Simulation summary

1. Cs2 Te2 (#55): r2SCAN+rVV10 bulk modulus 16 GPa
2. Bi2 Cd1 K1 O6 (#2): r2SCAN+rVV10 volumetric mass density 5.93 g/cc, E_hull (compound itself excluded from the hull) 105 meV per atom, cohesive energy per atom 3.63 eV atom⁻¹
3. cesium dihydrogen arsenate (CsH2AsO4) (#4): r2SCAN mean atomic volume 15.7 A^3/atom; vs experiment: CsH2AsO4 (Fdd2): volume = 15.72 Å³/atom (diffraction)
4. CsCl-type thallium bromide (#221): an optimally tuned hybrid (PBE-based, with a spin-orbit correction) calculated energy difference ΔEg between the smallest direct and fundamental band gaps using the optimally tuned (OT) hybrid 0.48 eV
5. Al3 Ni2 U1 (#191): r2SCAN volumetric mass density 7.71 g/cc, E_hull (compound itself excluded from the hull) 4 meV per atom, cohesive energy per atom 4.79 eV atom⁻¹, density of states at the Fermi energy 0.46 per eV per atom
6. Ce2 Co6 Sc1 (#164), spin polarization neglected: PBE shear modulus μ 40 GPa, modulus of elasticity 110 GPa
7. Cr3 F7 (#2): r2SCAN+U volumetric mass density 3.73 g/cc
8. Li3La3Tl2In (P-6): r2SCAN mean atomic volume 27.7 A^3/atom